Computed values

* spinel cadmium cobaltite: r²SCAN+U formation energy -1.25 eV per atom
* La₂HgO₄ (space group P3̄m1): r2SCAN formation energy -2.79 eV per atom
* sodium tetrachlorogallate (NaGaCl₄) (space group P2₁2₁2₁): r²SCAN+rVV10 formation energy -1.69 eV per atom
* Zn₃ScGaO₆ (space group R3m): r2SCAN formation energy -2.24 eV per atom
* Cu₃GaBr₂Cl₄ (space group P31m): r²SCAN+D4 formation energy -0.76 eV per atom
* RbCl₃ (space group P6₃/mmc): r²SCAN+rVV10 formation energy -1.21 eV per atom
* beryllium phosphorus nitride (BeP₂N₄) (space group I4̄): HSE06 formation energy -0.67 eV per atom
* BePdS₂ (space group P4̄m2): r2SCAN formation energy -0.83 eV per atom
* KLiAl₂Sb₂ (space group P6̄m2): r²SCAN+rVV10 formation energy -0.42 eV per atom
* cesium phosphate (Cs₃PO₄) (space group Pnma): r2SCAN formation energy -2.35 eV per atom; vs measured: formation enthalpy -2.473 eV/atom (298 K)
* CdZnSi2As4 (space group I-4): r²SCAN+rVV10 formation energy -0.22 eV per atom
* Li₃ScF₆ (space group R3), spin-restricted: r2SCAN formation energy -3.59 eV per atom
* Ti₃InN (space group Pm3̄m): r²SCAN+rVV10 formation energy -1.01 eV per atom
* K₂Pb₂Te₃ (space group R3): r2SCAN formation energy -0.81 eV per atom
* Zr₆ReSb₂ (space group P6̄2m): r2SCAN formation energy -0.56 eV per atom
* Li₄Al₃Si₃O₁₂Br (space group P4̄3n): r²SCAN+rVV10 formation energy -2.95 eV per atom
* Tl₃AsS₃ (space group R3m): r²SCAN+rVV10 formation energy -0.39 eV per atom
* americium(III) chloride (AmCl₃) (space group P6₃/m): r2SCAN formation energy -2.32 eV per atom; vs measured: formation enthalpy -978 kJ/mol (solution calorimetry)
* YNiAlSi (space group Cmcm): r2SCAN formation energy -0.78 eV per atom
* TaVTe (space group P4/nmm), spin-restricted: r²SCAN+rVV10 formation energy -0.15 eV per atom
* KZnH3 (space group R3m): r2SCAN formation energy -0.13 eV per atom
* Zr₄Ni₄TlPb₃ (space group P4̄3m): PBEsol formation energy -0.38 eV per atom
* Li₂AgPb (space group Fm3̄m): r2SCAN formation energy -0.26 eV per atom
* Ti₂Zn₂GaAl₃ (space group Cmmm): r2SCAN formation energy -0.43 eV per atom